Computed values

With r²SCAN, we obtain for ordered CoSe0.5S0.5 (space group P-3m1) an atomic volume of 13.4 Å3/atom.
Calculations on Tl3VF7 (space group Cm) with PBE+U yield a largest on-site spin moment of 0.990 Bohr magnetons.
Calculations on BaPbZr2O6 (space group Amm2) (on the lattice of BaPbTi2O6) with r²SCAN (remark: doubtful) yield an electron band mass of 0.62 mₑ.
Calculations on Mg2ZrTiO6 (space group R3) with GGA-PBEsol yield an electron band mass of 3.99 mₑ.
With HSE, we obtain for SrCuSeF (space group P4/nmm) (-1.5% biaxial strain in the (001) plane) a theoretical energy gap of 2.57 eV. In the lab, SrCuSeF (P4/nmm) shows an optical gap of 2.8 eV (at an unstated temperature, by optical transmission, on a film).
With r²SCAN, we obtain for In7As4Sb3 (space group R3) a G_Hill of 25.22 GPa, an isotropic Young's modulus in the Voigt–Reuss–Hill (VRH) scheme of 64.82 GPa, a C11 of 88.95 GPa, a C12 of 33.62 GPa, a C13 of 28.02 GPa and a C33 of 94.92 GPa.
With r²SCAN, we obtain for Y5Ge3 (space group P63/mcm) (at 6 GPa) a length of lattice vector a of 8.331 Å, a c lattice constant of 6.235 Å, a volumetric mass density of 5.870 g/cm³, an average nearest-neighbor distance ⟨d_NN⟩ of 2.898 Å, a d_min(Ge–first shell) of 2.865 Å and a largest Ge–ligand distance in the first coordination shell of 3.586 Å. In the lab, Y5Ge3 (D8_8, P63/mcm) at ambient pressure shows a = 8.46, c = 6.36 Å. In the lab, Y5Ge3 (hexagonal, P63/mcm) at ambient pressure shows a density of 5.4 g/cm³.
With GGA-PBEsol, we obtain for CdZrSi2O7 (space group C2) (-4.5% uniaxial strain along [100]) (remark: doubtful) a hole eff. mass (directional harmonic avg.) of 1.936 mₑ.